dicalcium ferrite [Pmn2_1]
functional: r2SCAN+U
formation energy: -2.3 eV atom⁻¹
expt.: Ca2Fe2O5 (Pnma): formation enthalpy -511.3 kcal/mol (298 K)

PVZr [Pnma]
functional: PBE
K_0: 178 GPa

AlRuU [P-62m]
functional: r²SCAN
mean atomic volume: 18 Å³ per atom

AgF5Zn [P-1]
functional: AFQMC on cohesion (against r2SCAN)
AFQMC correction to the cohesive energy: -0.19 eV atom⁻¹

VTc3O8Cl4 [Pm]
functional: r2SCAN+rVV10
largest atom-resolved magnetic moment: 1.27 μ_B
saturation magnetization: 0.00 T
abs(P(E_F)): 11 %
ferromagnetic stabilization energy relative to the lowest competing magnetic order: -66.6 meV per magnetic atom

BaIn2Ir [Cmcm]
functional: PBE
formation energy: -0.4 eV atom⁻¹

NSnTi3 [Pm-3m]
functional: PBE
formation energy: -0.9 eV atom⁻¹

Tl4PbSe4 [P21/c]
functional: r2SCAN+rVV10
mean atomic volume: 31 Å³ per atom

potassium auride [Cmcm]
functional: PBE
mean atomic volume: 34 Å³ per atom

Rb2SnI6 [Fm-3m]
functional: PBE
D_calc: 4.17 g/cm3
energy above the lowest-energy combination of other phases: 14 meV atom⁻¹
cohesive energy (E_coh): 2.27 eV atom⁻¹

NiAs-type CrSb [P63/mmc]
functional: r²SCAN
shear modulus G: 49 GPa
elastic modulus (E): 121 GPa

BK3P2 [C2/c]
functional: r²SCAN
mean atomic volume: 30 Å³ per atom
expt.: volume 29.20 Å³/atom (diffraction)